Calculated properties

compound; space group; case; theory; remark; result; observed
In3GaN4; C2/m, monoclinic; (001) biaxial strain, ε = -0.8%; DFT-PBEsol; -; volume 11.7 Å³ per atom; -
cubic perovskite PbZrO3; -; -; DFT-PBEsol; -; volume 14.2 Å³ per atom; PbZrO3 (Pbam): volume 14.27 Å³/atom (100 K, diffraction)
GaAlInN3; P3m1, trigonal; -; GW (G0W0@PBE); -; calculated smallest direct gap 2.932 eV; -
As2SiMoO8; Pm, monoclinic; -; RPBE; doubtful; hole mass (harmonic mean over directions) 2.268 m_e; -
MnGa4; Im-3m, cubic; (001) biaxial strain, ε = +1.2%; DFT-PBE; -; magnetic moment 0.00 μB per atom; -
NiCu2Zn; P4/mmm; +1.6% uniaxial strain along [110]; CHGNet 0.3.0 (machine-learned potential); -; volume 12.0 Å³ per atom; unstrained NiCu2Zn (P4/mmm): volume 12.01 Å³/atom (diffraction)
ellisite (Tl3AsS3); -; at p = 2 GPa; PET-OMAD-S (machine-learned potential); -; volume 24.0 Å³ per atom; Tl3AsS3 (R3m) at ambient pressure: volume 26.41 Å³/atom (diffraction)
Cu3TaSe3S; R3m; -; PET-OMAD-S (machine-learned potential); -; volume 21.4 Å³ per atom; -
K2TiF6; P-3m1, trigonal; -; MACE-MPA-0 (machine-learned potential); -; volume 15.6 Å³ per atom; volume 14.63 Å³/atom (diffraction)
TiAl; Cmmm, orthorhombic; -; DFT-r2SCAN; -; volume 16.1 Å³ per atom; -
Y3In2Al2GaN8; Cm, monoclinic; uniaxial strain ε = +1.2% along [100]; PET-OMAD-S (machine-learned potential); -; volume 12.0 Å³ per atom; -
AgAlTe2; I-42d, tetragonal; uniaxially strained by +3% along [100], zero transverse strain; DFT (LDA); -; "mean distance to the nearest neighbour 2.661 Å; shortest distance from Ag to its first shell of neighbours 2.741 Å; longest distance from Ag to its first shell of neighbours 2.743 Å"; -